DFT results

We ran HSE06 hybrid DFT on tetragonal AlAg$_{2}$MgBa [I$\bar{4}$m2, No. 119] (ε_[110] = +1%, uniaxial) and found that its mean density of states in a window of roughly ±0.2 eV centred on E$_{F}$ is 0.424 states/eV per atom.
When tetragonal USbTe [I4/mmm, No. 139] is calculated with PBEsol+SOC, the mean density of states in a window of roughly ±0.2 eV centred on E$_{F}$ is 1.768 states/eV per atom, the maximum local spin moment is 1.897 Bohr magnetons and the highest atom-resolved orbital moment m$_{L}$ in absolute value is 2.931 Bohr magnetons. In experiments on USbTe (tetragonal P4/nmm), the ordered moment is 1.93 μB (single crystal, for U, magnetization).
We ran revTPSS on hexagonal Ru$_{2}$B$_{3}$ [P6$_{3}$/mmc, No. 194] (shear strain of +3.38% between the [11$\bar{2}$0] and [0001] directions) and found that its mean density of states in a window of roughly ±0.2 eV centred on E$_{F}$ is 0.204 states/eV per atom.
When orthorhombic HNiS$_{2}$ [Pmn2$_{1}$, No. 31] is calculated with DFT-LDA, the mean density of states in a window of roughly ±0.2 eV centred on E$_{F}$ is 0.264 states/eV per atom.
We ran r2SCAN meta-GGA on monoclinic WNbCN [Pm, No. 6] (biaxial ε$_{∥}$ = -0.5%, (001) plane) and found that its mean density of states in a window of roughly ±0.2 eV centred on E$_{F}$ is 0.284 states/eV per atom, its strain energy is 0.725 meV atom⁻¹ and its mean in-plane normal stress in the tension-positive convention is -1.690 GPa.
We ran r2SCAN meta-GGA on monoclinic NbTiGe$_{2}$Si$_{2}$ [C2, No. 5] (ε_[010] = -0.8%, uniaxial) and found that its mean density of states in a window of roughly ±0.2 eV centred on E$_{F}$ is 0.269 states/eV per atom, its strain energy is 0.891 meV atom⁻¹ and its uniaxial stress σ (positive in tension) is -2.174 GPa.
When orthorhombic Bi$_{2}$SnSr$_{2}$ [Immm, No. 71] is calculated with vdW-DF3-opt1, the mean density of states in a window of roughly ±0.2 eV centred on E$_{F}$ is 0.438 states/eV per atom.
When Ge2HgS2Te [P-3m1] is calculated with GGA-PBEsol, the mean density of states in a window of roughly ±0.2 eV centred on E$_{F}$ is 0.176 states/eV per atom.
When V2CrMo [P4/mmm] is calculated with GGA-PBEsol, the mean density of states in a window of roughly ±0.2 eV centred on E$_{F}$ is 0.820 states/eV per atom and the average electron speed at the Fermi level is 5.233 10⁵ m/s.
We ran WC on orthorhombic GaSb [Cmcm, No. 63] and found that its mean density of states in a window of roughly ±0.2 eV centred on E$_{F}$ is 0.353 states/eV per atom and its average electron speed at the Fermi level is 10.82 10⁵ m/s.
When cubic GaCoRuTa [F$\bar{4}$3m, No. 216] (biaxial ε$_{∥}$ = -2%, (111) plane) is calculated with PBEsol+SOC, the mean density of states in a window of roughly ±0.2 eV centred on E$_{F}$ is 0.574 states/eV per atom, the maximum local spin moment is 0.737 Bohr magnetons and the highest atom-resolved orbital moment m$_{L}$ in absolute value is 0.033 Bohr magnetons.
When rhombohedral Al$_{3}$CoW$_{2}$ [R$\bar{3}$m, No. 166] is calculated with GGA-PBEsol, the mean density of states in a window of roughly ±0.2 eV centred on E$_{F}$ is 0.308 states/eV per atom.
When Ni3In [P63/mmc] (+4.5% biaxial strain in the (0001) plane) is calculated with MS-B86bl, the mean density of states in a window of roughly ±0.2 eV centred on E$_{F}$ is 0.751 states/eV per atom, the spin polarization near the Fermi level is -37.99 % and the maximum local spin moment is 0.333 Bohr magnetons.
We ran HISS on orthorhombic Sn$_{2}$AgNiPd$_{4}$ [Pmmm, No. 47] and found that its mean density of states in a window of roughly ±0.2 eV centred on E$_{F}$ is 0.307 states/eV per atom.
When cubic Zr [Fm$\bar{3}$m, No. 225] is calculated with rev-vdW-DF2, the mean density of states in a window of roughly ±0.2 eV centred on E$_{F}$ is 1.442 states/eV per atom, the average electron speed at the Fermi level is 5.129 10⁵ m/s, the Hill shear modulus is 29.31 GPa, the Hill-averaged Young's modulus is 79.54 GPa, the ν$_{VRH}$ is 0.357 and the longitudinal wave velocity of the polycrystalline aggregate is 4.463 km/s. In experiments on Zr (P63/mmc), the Young's modulus is 99.284 GPa (in tension) and the Poisson's ratio is 0.35 (298 K, grade 702, commercial purity). In experiments on Zr (hexagonal, P63/mmc), the shear modulus is 33 GPa and the longitudinal speed of sound is 4650 m/s (298 K).
When CoPtNi2Si4 [I4mm] (+1.2% biaxial strain in the (001) plane) is calculated with optB88-vdW, the mean density of states in a window of roughly ±0.2 eV centred on E$_{F}$ is 0.374 states/eV per atom.